DFT results

When potassium lanthanum oxide (KLaO2) (P63/mmc, No. 194) is calculated with G0W0+BSE (remark: doubtful), the ground-state direct-exciton binding energy is 0.678 eV, the photon energy of the first optically allowed exciton resonance is 4.582 eV and the n(589 nm) with excitonic effects is 2.004. When cesium rubidium iridium oxide (Cs2RbIrO6) (Fm-3m, No. 225) is calculated with r²SCAN (remark: doubtful), the harmonic average of the effective mass of holes over crystal directions is 6.162 mₑ. We ran SevenNet-0 (machine-learned potential) on Lu6As3Sb2Bi (C2/m) and found that its frequency of the lowest Γ-point optical mode (negative values denote imaginary frequencies) is 36.42 cm⁻¹. When LaFeAl2O6 (P4/mmm) is calculated with r²SCAN (remark: not the ground state), the theoretical band-gap energy is 0.00 eV. When InB4P3Sb2 (R3m, No. 160) is calculated with vdW-DF2 (remark: doubtful: so small a gap may close between the k-points), the median energy of optical transitions is 4.097 eV. When CsErCdTe3 (Cmcm) is calculated with GGA-PBEsol, the length of lattice vector a is 4.398 Å, the b is 16.97 Å, the length of lattice vector c is 11.58 Å, the density is 6.114 g/cm3, the average nearest-neighbour interatomic distance is 3.010 Å and the smallest first-neighbour distance of cadmium is 2.776 Å. In experiments on CsErCdTe3 (Cmcm), a = 4.463, b = 16.812, c = 11.706 Å (293 K, diffraction, on the paper's own axes) and the density is 6.016 g/cm³ (orthorhombic, X-ray density). We ran GGA-PBEsol on strontium hafnium oxide (SrHfO3) (P63/mmc, No. 194) and found that its harmonic average of the effective mass of holes over crystal directions is 1.575 mₑ. We ran r²SCAN+rVV10 on tungsten ruthenium cobalt silicide (WRu3CoSi5) (P4mm, No. 99) and found that its DOS within ~0.2 eV of EF is 0.452 states/eV per atom.